[r²SCAN] Ge5Si8C (R3m, No. 160), -1% (0001) biaxial strain: density of states within about 0.4 eV of the Fermi level = 0.056 states/eV per atom, energy relative to the unstrained cell = 2.744 meV/atom, mean in-plane stress, positive in tension = -2.235 GPa
[HSE06] ScNi3Ga2 (P63/mmc, No. 194), ε_[0001] = -2%, uniaxial: density of states within about 0.4 eV of the Fermi level = 0.333 states/eV per atom, energy relative to the unstrained cell = 2.615 meV/atom, uniaxial stress, positive in tension = -3.447 GPa
[rMS-RPBEl] ordered VS0.8Se1.2 (P3m1, No. 156), ε_[1-100] = -2.4%, uniaxial: density of states within about 0.4 eV of the Fermi level = 0.614 states/eV per atom
[optPBE-vdW] Ba3FeSn2O9 (P-3m1), +1.6% uniaxial strain along [11-20], other dimensions held: density of states within about 0.4 eV of the Fermi level = 0.146 states/eV per atom, spin polarisation near the Fermi level = 38.99 %, largest spin moment on one atom = 3.209 μB, energy relative to the unstrained cell = 2.357 meV/atom, uniaxial stress, positive in tension = 3.612 GPa
[r²SCAN+rVV10] ZrV3Se8 (R-3m, No. 166): density of states within about 0.4 eV of the Fermi level = 0.470 states/eV per atom, spin polarisation near the Fermi level = 73.23 %, largest spin moment on one atom = 1.394 μB
[PBEsol] Ni3Sn2In (Cmcm, No. 63): density of states within about 0.4 eV of the Fermi level = 0.508 states/eV per atom
[r²SCAN] ordered Pd5Se0.5S3.5 (P1, No. 1), ε_[010] = +2%, uniaxial: density of states within about 0.4 eV of the Fermi level = 0.422 states/eV per atom, energy relative to the unstrained cell = 1.899 meV/atom, uniaxial stress, positive in tension = 1.791 GPa
[r²SCAN+D3(BJ)] NbW3Se7Te (P3m1): density of states within about 0.4 eV of the Fermi level = 0.254 states/eV per atom
[rVV10] C8H8O2Te2 (P-1, No. 2), -0.5% (001) biaxial strain: density of states within about 0.4 eV of the Fermi level = 0.101 states/eV per atom, energy relative to the unstrained cell = 0.070 meV/atom, mean in-plane stress, positive in tension = -0.158 GPa
[BEEF-vdW] Nb5Ge3 (I4/mcm, No. 140), at 15 gigapascals: density of states within about 0.4 eV of the Fermi level = 0.429 states/eV per atom
[PBEsol] NbRu5CoAl5 (I-4m2), at 6 GPa: density of states within about 0.4 eV of the Fermi level = 0.568 states/eV per atom
[MS1] BaAg2SnSe4 (P-42c, No. 112) (remark: doubtful: the cell's symmetry or starting geometry may have kept it from a lower structure): density of states within about 0.4 eV of the Fermi level = 0.328 states/eV per atom
[SCAN] TaNb5P6 (Amm2, No. 38), -3% equibiaxial strain in (100), other strain components zero: density of states within about 0.4 eV of the Fermi level = 0.246 states/eV per atom
[r²SCAN] BaSrGa6AlIn (Imm2, No. 44), +2% equibiaxial strain in (010), other strain components zero (remark: doubtful): density of states within about 0.4 eV of the Fermi level = 0.295 states/eV per atom, energy relative to the unstrained cell = 6.531 meV/atom
[TM] CaLaY2Te4 (Imma, No. 74), Imma ordered phase, 46% dissimilar pairs: density of states within about 0.4 eV of the Fermi level = 0.514 states/eV per atom, energy relative to the P2/m order = 0.017 meV/atom
[rev-vdW-DF2] Ba3Sr2CaPd3Ag3 (C2), +1% biaxial strain in the (100) plane: density of states within about 0.4 eV of the Fermi level = 0.509 states/eV per atom
[WC] FeBi6O12 (R-3): density of states within about 0.4 eV of the Fermi level = 0.477 states/eV per atom, spin polarisation near the Fermi level = 17.20 %, largest spin moment on one atom = 2.283 μB
[PBEsol] Mg2CuFeO3Se (P4/nmm, No. 129): density of states within about 0.4 eV of the Fermi level = 0.392 states/eV per atom, spin polarisation near the Fermi level = -55.73 %, largest spin moment on one atom = 2.902 μB
[TPSS] CsPdAu3C6N6 (P312, No. 149) (remark: doubtful: the average over energy may be far from the value at the Fermi level itself, and can even change the other way): density of states within about 0.4 eV of the Fermi level = 0.329 states/eV per atom
[MS-PBEl] Zr2MnIr2CuAl2 (Fmm2, No. 42), +0.75% (100) biaxial strain: density of states within about 0.4 eV of the Fermi level = 0.376 states/eV per atom
[r²SCAN] CoPd2IrGe8 (C2, No. 5), at 3 gigapascals: density of states within about 0.4 eV of the Fermi level = 0.282 states/eV per atom
[TM] Mg8Ag6AlIn (I4/mmm, No. 139): density of states within about 0.4 eV of the Fermi level = 0.302 states/eV per atom
[mBEEF] Cr3S4 (R-3, No. 148), at 4 gigapascals: density of states within about 0.4 eV of the Fermi level = 0.578 states/eV per atom
[PBEsol] La2Y2PtCu3 (Pmm2, No. 25), Pmm2 ordered phase, 50% dissimilar pairs: density of states within about 0.4 eV of the Fermi level = 0.865 states/eV per atom, energy relative to the Pmm2 order with 75% unlike pairs = -2.289 meV/atom
[PBEsol] Ca2CuFeO3Se (P4/nmm, No. 129): density of states within about 0.4 eV of the Fermi level = 0.384 states/eV per atom, spin polarisation near the Fermi level = -59.70 %, largest spin moment on one atom = 3.378 μB [measured: Ca2CuFeO3Se (P-42m): ordered moment 4.02 μB (for Fe, 8 K, neutron powder diffraction)]
[rev-vdW-DF2] Ga2Sb4N3P3 (P3m1): density of states within about 0.4 eV of the Fermi level = 0.366 states/eV per atom
[r²SCAN] Ag3Au3In2 (C2), +3% biaxial strain in the (001) plane, other dimensions held (remark: doubtful): density of states within about 0.4 eV of the Fermi level = 0.327 states/eV per atom, energy relative to the unstrained cell = 20.45 meV/atom
[PBEsol] SrCuO6I (P-31c, No. 163), -2% (0001) biaxial strain (remark: doubtful: the average over energy may be far from the value at the Fermi level itself, and can even change the other way): density of states within about 0.4 eV of the Fermi level = 0.557 states/eV per atom
[rev-vdW-DF2] 1T-chromium disulfide: density of states within about 0.4 eV of the Fermi level = 0.657 states/eV per atom, spin polarisation near the Fermi level = 80.29 %, largest spin moment on one atom = 2.300 μB
[LDA] Sc3CoRh2Pt6 (C2/m, No. 12): density of states within about 0.4 eV of the Fermi level = 0.939 states/eV per atom, spin polarisation near the Fermi level = -19.16 %, largest spin moment on one atom = 1.350 μB
[r²SCAN+rVV10] Ta2WVSe8 (P3m1, No. 156) (remark: doubtful): density of states within about 0.4 eV of the Fermi level = 0.397 states/eV per atom, spin polarisation near the Fermi level = 2.63 %
[HSE06+D3(BJ)] Hf3TiSe5Te3 (P3m1, No. 156), ε_[1-100] = +1.6%, uniaxial: density of states within about 0.4 eV of the Fermi level = 0.191 states/eV per atom